First-principles data

Calculations on Hf₃In₂C₂ in P3̄m1 with r²SCAN yield a cell volume per atom of 17.4 A^3/atom.

Calculations on Sr₃Bi₂O₆ in R3̄ with r²SCAN yield a G of 34 GPa and a tensile modulus of 87 GPa.

With r2SCAN+U, we obtain for Ca₄Fe₁₄O₂₅ in C2 a largest site-resolved magnetic moment of 3.96 μB, a volume magnetization μ0M of 0.47 T and a min(E_non-FM) − EFM of -179 meV per magnetic atom.

With r²SCAN, we obtain for Cd₂ZnBeSe₄ in Pmn2₁ an E_compound − E_competing phases of 30 meV per atom.

With r²SCAN, we obtain for Dy₂O₃ in C2/m a cell volume per atom of 13.7 A^3/atom. In the lab, Dy2O3 (Ia-3) shows a volume of 15.01 Å³/atom (diffraction).

Calculations on RbK3PO3N in P213 with HSE yield a calculated lowest direct bandgap of 2.32 eV and a calculated band gap in the presence of spin-orbit coupling of 2.32 eV.

With r²SCAN, we obtain for Hf₂InB₂ in P6̄m2 a crystallographic density Dx of 11.12 g/cm³, an E_compound − E_competing phases of -36 meV per atom, an atomisation energy per atom of 6.28 eV per atom and a Fermi-level density of states of 0.23 per eV per atom.

With r²SCAN, we obtain for Cs6Cu12ScTi2Mo2ReTe8Se12S4 in Pm a crystallographic density Dx of 4.97 g/cm³, an E_compound − E_competing phases of 85 meV per atom and an atomisation energy per atom of 3.72 eV per atom.

With GW (G0W0@r2SCAN), we obtain for K₂Ba₅Mg₃H₁₈ in R3̄m (start: r²SCAN) a calculated bandgap of 3.50 eV.

With r²SCAN, we obtain for Ti₂B₂C in R3̄m a compression modulus of 256 GPa.

Calculations on AlP in P2/m with DD-r2SCANH yield a calculated bandgap of 2.18 eV. In the lab, AlP (F-43m) shows a band gap of 2.45 eV (300 K).

Calculations on Ca₃Sc₄O₉ in Amm2 with r²SCAN yield a cell volume per atom of 12.1 A^3/atom.

Calculations on CaIrO3 in P21/c (no spin) with r²SCAN yield a cell volume per atom of 11.4 A^3/atom. Experimentally, CaIrO3 (Cmcm) has a volume of 11.29 Å³/atom (2 K, diffraction).

With r2SCAN+rVV10, we obtain for MoTe₂O₇ in Pmn2₁ a ΔEf of -1.48 eV per atom.

Calculations on La₃Al in Pm3̄m with r²SCAN yield a cell volume per atom of 31.0 A^3/atom.

Calculations on Ta₃Co₂PtAu in Cmmm with r²SCAN yield a compression modulus of 219 GPa.